Simulation summary

- wurtzite AlN in P63mc, at 10 GPa: DFT (PBEsol) (remark: without LO-TO splitting) top optical phonon 753 cm-1; vs experiment: AlN (F-43m): highest zone-centre phonon = 646 cm⁻¹ (film, infrared spectroscopic ellipsometry)
- zinc-blende boron phosphide in F$\bar{4}$3m, #216, at 5 GPa: GFN1-xTB (tight binding) volume 12 Å³/atom; vs experiment: BP (F-43m) at ambient pressure: volume = 11.68 Å³/atom (diffraction)
- RhIn3 in Pm-3m: optB88-vdW mean Fermi velocity 4.779 10⁵ m/s
- CaPbF$_6$ (calcium hexafluoroplumbate) in Fm$\bar{3}$m, #225: PET-MAD-S 1.6 (machine-learned potential) energy of formation -2.9 eV/atom
- hcp hafnium in P6$_3$/mmc, #194, +1.5% shear strain between [0001] and [11-20]: revPBE density of states within about 0.2 eV of the Fermi level 0.783 states/eV per atom, mean Fermi velocity 4.019 10⁵ m/s, Drude plasma energy (mean over directions) 4.114 eV, resistivity times mean free path, ρλ (mean over directions) 14.12 10⁻¹⁶ Ω m², energy relative to the unstrained cell 0.924 meV/atom, shear stress 0.851 GPa
- matlockite-type SrFCl in P4/nmm, #129: DFT (PBEsol) (remark: without LO-TO splitting) top optical phonon 309 cm-1
- TaNbB2 in P4/mmm: r2SCAN meta-GGA density of states within about 0.2 eV of the Fermi level 0.186 states/eV per atom, mean Fermi velocity 5.498 10⁵ m/s
- LiZnPS$_4$ (lithium zinc thiophosphate) in I$\bar{4}$, #82, at 3 GPa: DFT (PBEsol) lowest optical phonon at the zone centre (negative if imaginary) 82.17 cm⁻¹, mean lattice thermal conductivity at 300 K 3.618 W/(m K), lattice thermal conductivity across the c axis at 300 K 3.307 W/(m K), lattice thermal conductivity along the c axis at 300 K 4.240 W/(m K), mean lattice thermal conductivity at 300 K with a single isotope of each element 3.643 W/(m K)
- L12 AuPd$_3$: PET-OMAD-S (machine-learned potential) (remark: without LO-TO splitting) top optical phonon 209 cm-1
- Cu3Au-type HfIr$_3$, +2.4% biaxial strain in the (001) plane, other dimensions held: PET-OMAD-S (machine-learned potential) (remark: without LO-TO splitting) top optical phonon 157 cm-1
- Ge$_2$Si in I4$_1$/amd, #141, +3% biaxial strain in the (001) plane, other dimensions held: Tersoff (force field) energy relative to the unstrained cell 22.18 meV/atom, mean in-plane stress, positive in tension 5.113 GPa
- AgCuGa in P3m1, #156: optB88-vdW density of states within about 0.2 eV of the Fermi level 0.316 states/eV per atom, mean Fermi velocity 9.777 10⁵ m/s